Calculated properties

formula & symmetry & case & theory & remark & VBM depth below vacuum [eV] & experimental value \\
\hline
orthorhombic ZnGeN₂ & Pna2₁ & (100) facet, 13.8 Å slab & DFT-PBEsol & - & 5.54 & - \\
ordered Ga₀.₅Al₀.₅As & Pmc2₁ & (010) facet, 20.8 Å slab & PBEsol+D3(BJ) & - & 5.08 & - \\
antifluorite Li2Se & Fm-3m & (111) surface, 3.4 Å film & PBE0@PBE & - & 5.73 & - \\
CdI2-type SnSe₂ & - & ultrathin sheet, N = 3 layers & HSEsol & - & 6.48 & - \\
ZrO₂ & - & (100) surface slab, approximately 10 Å thick & TPSS & - & 7.29 & - \\
Sn2S3Se & - & Ge substituting for Sn (next to 5 S and 1 Se) in a sheet, 1 in 12 & HSE06@PBE & - & 6.60 & - \\
InSbTeSe₂ & - & ultrathin sheet & DFT-r2SCAN & doubtful & 5.13 & - \\
hexagonal CdTe & - & (10-10) facet, 8.1 Å slab & r2SCAN+D4 & - & 5.54 & CdTe (phase not stated): ionisation energy = 5.78 eV (photothreshold) \\
Al₃PAs₂ & I-4m2 & (100) facet, 4.0 Å slab & DFT-PBE & - & 5.67 & - \\
tetragonal SiS2 & I-42d & (110) surface, 5.7 Å film & PBE0@PBE & - & 7.76 & - \\
alpha-As₂Te₃ & C2/m & (100) facet, 7.0 Å slab & DFT-PBE & - & 4.82 & - \\
wurtzite ZnSe & P63mc & (10-10) surface, 13.8 Å film & HSE06@PBE & - & 6.31 & ZnSe (F-43m): ionisation energy = 6.82 eV (vacuum-cleaved surface) \\
ZrNCl & R-3m & ultrathin sheet, N = 2 layers & vdW-DF-C09 & - & 6.61 & - \\
ZnSiPAs & - & (11-20) film, about 8 Å thick (on the ordered crystal's own axes), with Bi for the outermost As & DFT-PBEsol & - & 4.03 & - \\
C & - & F_C center in a sheet, 1/32 substitution & DFT-HSE06 & - & 4.64 & - \\
In3AlP4 & P3m1 & (11-20) surface, 6.1 Å film & PBEsol+D3 & - & 5.43 & - \\
ordered Cs₀.₅Rb₀.₅AuSe & - & (010) surface slab, roughly 11 angstroms thick, using the ordered phase's crystallographic axes & HSE06@PBE & - & 4.67 & - \\
SnBiSbTe₄ & R3m & ultrathin sheet, number of layers: 1 & DFT-HSE06 & doubtful & 5.13 & - \\
Pb₆SeTe₅ & P-3m1 & (10-10) facet, 7.8 Å slab & HSE06@PBE & - & 5.08 & - \\
Ta2O5 & Pmmn & (010) surface, 13.1 Å film & DFT-PBE & - & 5.61 & - \\
ordered Ge₀.₇₅Sn₀.₂₅ & P-3m1 & (10-10) facet, H-capped slab of thickness 3.6 Å & PBE+D3(BJ) & - & 4.83 & - \\
hexagonal CdS & - & (10-10) facet, 10.9 Å slab & PBE+D3 & - & 5.96 & CdS (P63mc): ionisation energy = 7.26 eV (photoemission) \\
SnHfPtSe₆ & - & ultrathin sheet & DFT-PBEsol & - & 5.53 & - \\
GaAl4PSb4 & R3m & (11-20) surface, 8.5 Å film & DFT-PBE & - & 4.75 & - \\
WMoS4 & - & sheet & DFT-HSE06 & doubtful: the step to a band edge, which was taken from another method's bands, may not hold here & 6.17 & - \\
Pb₄SnTe₅ & R-3m & (11-20) facet, 4.5 Å slab & DFT-HSE06 & - & 5.01 & - \\
MgZn2S3 & - & (010) film, about 12 Å thick ({110} on the underlying cubic axes) & PBE+D3(BJ) & - & 5.99 & - \\
B2AsSb & R3m & (11-20) surface, 3.5 Å film & rSCAN & - & 5.37 & - \\
WO₂F₂ & Cmcm & ultrathin sheet, N = 2 layers & DFT (LDA) & - & 8.79 & - \\
ordered Cd₀.₂Zn₀.₈Se & R3m & (11-20) facet, 6.1 Å slab & SCAN & - & 5.91 & - \\
cassiterite (SnO₂) & - & (100) facet, 4.8 Å slab & DFT-HSE06 & - & 9.21 & SnO2 (P42/mnm): ionisation energy = 8.6 eV \\
SiO₂ & - & (0001) surface slab, approximately 7 Å thick & DFT-PBE & - & 8.45 & - \\